Calculated properties

cubic RbLiS in F-43m, No. 216
functional: PET-MAD-S 1.6 (machine-learned potential)
min. optical phonon freq. at Γ (imag. as negative): 41.86 1/cm

marcasite-type OsN$_{2}$
functional: SCAN+rVV10
density of states within about 0.2 eV of the Fermi energy: 0.203 states/eV per atom

Cu2O in Cmcm
functional: r²SCAN+rVV10
cell volume per atom: 12.8 Å^3/atom
observed: Cu2O (Pn-3m): volume = 12.97 Å³/atom (diffraction)

tetragonal CdHg$_{2}$SnTe$_{4}$ in I-4, No. 82, on the lattice of CdHg2ZnTe4
functional: HSE06
computed lowest direct bandgap: 1.580 eV

K6OPo2 in P-3m1
functional: r²SCAN+D3(BJ)-ATM
formation energy from the elements: -1.17 eV/atom

monoclinic Li$_{2}$CrOF$_{5}$ in Cm, No. 8
functional: r2SCAN
formation energy from the elements: -2.76 eV/atom

triclinic Cu$_{2}$InAlS$_{2}$Se$_{2}$ in P1, No. 1
functional: HSE06
min. optical phonon freq. at Γ (imag. as negative): 65.93 1/cm

InTiPt6 in P4/mmm
functional: r²SCAN+SOC
cell volume per atom: 15.6 Å^3/atom